Q: What does rev-vdW-DF2 give for CaSn2As2 [R-3m]?
A: The E_f is -0.6 eV/atom.

Task: estimate the r²SCAN result for NaCdAs [Pnma].
Answer: V/N 23 Å3/atom
In the lab, NaCdAs (Pnma) shows a volume of 22.71 Å³/atom (diffraction).

Q: What does GGA-PBE give for Tl6SbI3 [Fm-3m]?
A: The E_f is -0.1 eV/atom.

Task: estimate the r²SCAN result for Mg2HgGa [Fm-3m].
Answer: E_f -0.2 eV/atom